{"formula": "V4MnRu3", "sg": "#123", "xc": "r2SCAN", "remark": "metallic, and in good metals electrons carry most of the heat", "bulk/shear modulus ratio": 1.83, "longitudinal acoustic velocity [km s⁻¹]": 6.05, "shear-wave speed c_s [km s⁻¹]": 3.40, "average sound velocity [km s⁻¹]": 3.78, "characteristic Debye temperature Θ [K]": 475, "theoretical minimum κ_L [W m⁻¹ K⁻¹]": 1.3}
{"formula": "kappa-Hf9W4Fe", "xc": "r2SCAN", "remark": "metallic, and in good metals electrons carry most of the heat", "bulk/shear modulus ratio": 2.62, "longitudinal acoustic velocity [km s⁻¹]": 3.89, "shear-wave speed c_s [km s⁻¹]": 1.96, "average sound velocity [km s⁻¹]": 2.19, "characteristic Debye temperature Θ [K]": 242, "theoretical minimum κ_L [W m⁻¹ K⁻¹]": 0.60}
{"formula": "scheelite-type strontium molybdate", "sg": "#88", "xc": "r2SCAN", "bulk/shear modulus ratio": 2.06, "longitudinal acoustic velocity [km s⁻¹]": 5.08, "shear-wave speed c_s [km s⁻¹]": 2.76, "average sound velocity [km s⁻¹]": 3.08, "characteristic Debye temperature Θ [K]": 375, "theoretical minimum κ_L [W m⁻¹ K⁻¹]": 0.99, "measured": "longitudinal speed of sound 5.106 km/s (298 K, Hill average from single-crystal elastic constants, ultrasonic pulse), transverse speed of sound 2.712 km/s (Hill average from single-crystal elastic constants, ultrasonic pulse), Debye temperature 373 K (calorimetric, relaxation calorimetry)"}
{"formula": "Y6N3SeS2", "sg": "#12", "xc": "r2SCAN", "remark": "metallic, and in good metals electrons carry most of the heat", "bulk/shear modulus ratio": 1.50, "longitudinal acoustic velocity [km s⁻¹]": 6.48, "shear-wave speed c_s [km s⁻¹]": 3.85, "average sound velocity [km s⁻¹]": 4.26, "characteristic Debye temperature Θ [K]": 483, "theoretical minimum κ_L [W m⁻¹ K⁻¹]": 1.1}
{"formula": "AgTeO4", "sg": "#66", "xc": "r2SCAN", "bulk/shear modulus ratio": 3.06, "longitudinal acoustic velocity [km s⁻¹]": 4.61, "shear-wave speed c_s [km s⁻¹]": 2.20, "average sound velocity [km s⁻¹]": 2.47, "characteristic Debye temperature Θ [K]": 302, "theoretical minimum κ_L [W m⁻¹ K⁻¹]": 0.84}
{"formula": "PrTeCl", "sg": "#129", "xc": "r2SCAN+rVV10", "bulk/shear modulus ratio": 1.99, "longitudinal acoustic velocity [km s⁻¹]": 4.24, "shear-wave speed c_s [km s⁻¹]": 2.33, "average sound velocity [km s⁻¹]": 2.60, "characteristic Debye temperature Θ [K]": 256, "theoretical minimum κ_L [W m⁻¹ K⁻¹]": 0.54}
{"formula": "YMn3Ni2", "sg": "#65", "xc": "r2SCAN", "remark": "metallic, and in good metals electrons carry most of the heat", "bulk/shear modulus ratio": 1.77, "longitudinal acoustic velocity [km s⁻¹]": 5.10, "shear-wave speed c_s [km s⁻¹]": 2.89, "average sound velocity [km s⁻¹]": 3.22, "characteristic Debye temperature Θ [K]": 383, "theoretical minimum κ_L [W m⁻¹ K⁻¹]": 0.97}
{"formula": "NbPd3Al2", "sg": "P4/mmm", "xc": "r2SCAN", "remark": "metallic, and in good metals electrons carry most of the heat", "bulk/shear modulus ratio": 2.85, "longitudinal acoustic velocity [km s⁻¹]": 5.57, "shear-wave speed c_s [km s⁻¹]": 2.72, "average sound velocity [km s⁻¹]": 3.06, "characteristic Debye temperature Θ [K]": 371, "theoretical minimum κ_L [W m⁻¹ K⁻¹]": 1.0}